Computed values

Calculations on Cs2ScBr5 [P4/mmm] with DFT-PBEsol (remark: doubtful) yield a CBM effective mass of 2.43 m_0. With r²SCAN+D3(BJ)-ATM+SOC, we obtain for C4H5Cl3O3 [No. 2] (at 6 GPa) a harmonic average of the effective mass of holes over crystal directions of 2.760 m_0. Calculations on N-Nb2O5 (-1.5% biaxial strain in the (100) plane) with DFT-HSE06 yield a cell volume per atom of 14 A^3/atom. In the lab, unstrained Nb2O5 (C2/c) shows a volume of 11.91 Å³/atom (diffraction). With DFT-HSE06, we obtain for AlIn3N3Sb [No. 6] a computed Eg of 0.0 eV. With r²SCAN+rVV10, we obtain for As2GaIn3Sb2 [No. 6] a cell volume per atom of 30 A^3/atom. Calculations on AgErS2 [R-3m] with DFT-PBEsol yield a density of 7.085 g/cm³, a mean nearest-neighbour (NN) spacing of 2.713 Å, a lattice parameter a of 3.980 Å, a lattice parameter c of 17.39 Å and a mean distance d_avg of the 6 nearest atoms from the Ag site of 2.723 Å. Calculations on C14H8Se2 [No. 61] with r²SCAN+D3(BJ) yield a CBM effective mass of 2.53 m_0. Calculations on orthorhombic GeNi [No. 62] (-0.5% uniaxial strain along [001]) with PET-OMAD-S (machine-learned potential) yield a cell volume per atom of 13 A^3/atom. In experiments on unstrained GeNi (Pnma), the volume is 13.40 Å³/atom (diffraction). With DFT-PBEsol, we obtain for the zirconium hafnium oxide Zr3HfO8 [No. 25] a maximum first-shell Hf–neighbour separation r_max of 2.062 Å. Calculations on V4Ni3 [P6/mmm] with DFT (LDA) yield a cell volume per atom of 11 A^3/atom. With PET-MAD-S 1.6 (machine-learned potential), we obtain for Ge2HfSi2Ta3 [No. 6] a bulk modulus K of 174 GPa. With PET-OMat-S (machine-learned potential), we obtain for C3Ge7Si4 [No. 160] a cell volume per atom of 18 A^3/atom. With PET-OMat-S (machine-learned potential), we obtain for Cd2HgSnTe4 [P1] an isotropic shear modulus μ (Hill approximation) of 10.87 GPa, a Hill-averaged Young's modulus of 27.79 GPa, a Poisson's ratio νH in the Hill approximation of 0.278, a polycrystalline longitudinal sound velocity of 2.391 km/s, a polycrystalline transverse sound velocity of 1.326 km/s and an elastic-constant Debye temperature TD of 133.9 K. With r²SCAN+D3(BJ), we obtain for C13H10N4O5 [No. 5] (+3% biaxial strain in the (010) plane, other dimensions held) (remark: doubtful) a harmonic average of the effective mass of holes over crystal directions of 5.369 m_0. With N12, we obtain for LiMgAg2Au3 intermetallic [No. 5] a formation energy of -0.1 eV/atom. With PET-MAD-S 1.6 (machine-learned potential), we obtain for GeRa2SiSr2 [No. 115] (on the lattice of Ba2Sr2SiGe) a bulk modulus K of 33 GPa. Calculations on Ta4IrRhAl6 intermetallic [No. 164] with PET-OMAD-S (machine-learned potential) yield a cell volume per atom of 15 A^3/atom. With SevenNet-0 (machine-learned potential), we obtain for SrGa2O4 [Pnma] a formation energy of -2.1 eV/atom. Calculations on VAu4 intermetallic [No. 12] (+3.6% shear strain between [010] and [100]) with DFT-PBEsol (remark: doubtful: the result may have an error that comes from the set-up or the analysis) yield a largest single-site spin moment (m_max) of 2.005 μB. In the lab, unstrained VAu4 (I4/m) shows an ordered moment of 1 μB (for V, pulsed-field magnetization). Calculations on CoGeNiSi [No. 6] (-1% biaxial strain in the (001) plane) with MACE-MPA-0 (machine-learned potential) yield a cell volume per atom of 12 A^3/atom. With mBJ, we obtain for Ge2N2O [No. 36] (+2% uniaxial strain along [010], other dimensions held) (remark: doubtful) a harmonic average of the effective mass of holes over crystal directions of 3.220 m_0. Calculations on Hf5Zr3Pt2Cu2 intermetallic [No. 8] (at 4.5 GPa) with DFT-r2SCAN yield a lattice parameter a of 9.039 Å, a unit cell dimension b of 9.047 Å, a lattice parameter c of 5.918 Å, a density of 12.50 g/cm³, a mean nearest-neighbour (NN) spacing of 2.813 Å and a shortest bond length from Cu to its first coordination sphere of 2.799 Å. Calculations on Br [C2/m] (at 2 GPa) with r²SCAN+rVV10 yield a cell volume per atom of 29 A^3/atom. When Br (Cmce) at ambient pressure is measured, the volume is 31.89 Å³/atom (5 K, diffraction). With Stillinger-Weber (force field), we obtain for CdZnS2 [P3m1] (+2% biaxial strain in the (0001) plane) a cell volume per atom of 23 A^3/atom.